Computed values

Formula & Space group & System & Functional & Remark & Result & expt. \\
\hline
Zr2AuB2 & Cmmm, #65 & - & DFT-PBEsol & - & bulk modulus 174 GPa & - \\
In4AsP3 & Cm, #8 & - & SevenNet-0 (machine-learned potential) & - & lowest optical phonon at the zone centre (negative if imaginary) 59.46 cm⁻¹ & - \\
TiMo3 & Cmcm, #63 & - & LAK & - & density of states within about 0.2 eV of the Fermi level 0.748 states/eV per atom & - \\
Zn3Se2Te & I-4m2, #119 & - & DFT-PBEsol & doubtful & mean electronic relative permittivity 8.231; mean lattice thermal conductivity at 300 K 11.39 W/(m K); lattice thermal conductivity across the c axis at 300 K 12.70 W/(m K); mean lattice thermal conductivity at 300 K with a single isotope of each element 11.83 W/(m K); long-wavelength refractive index (mean over directions) 2.869 & - \\
Cu2ZrSe3 & C2/m & - & DFT-HSE06 & - & mean distance from Se to its 4 nearest neighbours 2.554 Å & - \\
delafossite copper aluminum dioxide & R-3m, #166 & -3% equibiaxial strain in (11-20) & DFT-PBEsol & - & volume 9.5 Å³/atom & unstrained CuAlO2 (R-3m): volume = 10.04 Å³/atom (diffraction) \\
AgAlSnS4 & I-4, #82 & - & DFT-HSE06 & - & theoretical smallest direct gap 2.898 eV & - \\
Tl3BiTe4 & I4/mmm, #139 & - & HSEsol & without LO-TO splitting & highest zone-center phonon 104 cm-1 & - \\
Li2Au2SnPbO4 & C2, #5 & - & HISS+SOC & - & electron effective mass 0.39 m_e & - \\
HgZn3STe3 & P3m1, #156 & - & DFT-HSE06 & - & theoretical smallest direct gap 0.525 eV; hole mass (harmonic mean over directions) 0.232 m_e & - \\
In2PdNi & P4/mmm, #123 & - & SCAN+rVV10 & - & volume 16.1 Å³/atom & - \\
ZrMoSe2Te2 & P3m1, #156 & - & rVV10 & - & lowest optical phonon at the zone centre (negative if imaginary) 27.21 cm⁻¹ & - \\
NaGaSn & P63/mmc & - & DFT-PBEsol & without LO-TO splitting & highest zone-center phonon 235 cm-1 & - \\
MgZn2S3 & I-4m2, #119 & +0.75% shear deformation between [001] and [110] & vdW-DF-cx & - & energy relative to the unstrained cell 0.111 meV/atom; shear stress 0.240 GPa & - \\
PtAg3 & Pm-3m, #221 & - & DFT-HSE06 & - & density of states within about 0.4 eV of the Fermi level 0.222 states/eV per atom & - \\
Pb8SSe3Te4 & R-3m, #166 & - & r2SCAN+rVV10+SOC & doubtful: it includes the strain energy of another functional's geometry & formation energy -0.48 eV/atom & - \\
RbK2Cu3As2 & R-3m & - & DFT (LDA) & - & formation energy -0.30 eV/atom & - \\
CaAg2Zn2 & I4/mmm, #139 & - & PBEsol+U & - & theoretical band gap 0.00 eV & - \\
Be2ZnCdTe4 & Pm & - & MACE-MPA-0 (machine-learned potential) & - & formation energy -0.40 eV/atom & - \\
NaICl2 & C2/c, #15 & (001) biaxial strain, ε_∥ = +2%, ε_⊥ = 0 & DFT-r2SCAN & - & energy relative to the unstrained cell 2.526 meV/atom; mean in-plane stress, positive in tension 0.626 GPa & - \\
B1 caesium iodide & - & - & DFT-PBEsol & - & transverse speed of sound in a polycrystal 1.071 km/s; elastic Debye temperature 93.23 K & CsI (CsCl type, Pm-3m): transverse speed of sound = 1.276 km/s (286 K, Hill average from single-crystal constants, ultrasonic pulse); CsI (Pm-3m): Debye temperature = 126 K (from the elastic constants, on a single crystal) \\
SrCaAg2 & P4/mmm, #123 & - & HSEsol & doubtful: the k-mesh, or the interpolation on it, may be too coarse & mean Fermi velocity 5.536 10⁵ m/s & - \\
MgZnTe2 & Pmc21, #26 & -1.2% equibiaxial strain in (100) & DFT-PBEsol & - & energy relative to the unstrained cell 1.973 meV/atom; mean in-plane stress, positive in tension -0.853 GPa & - \\
SrCaS4 & P2/c, #13 & - & DFT-r2SCAN & - & lowest optical phonon at the zone centre (negative if imaginary) 56.88 cm⁻¹ & - \\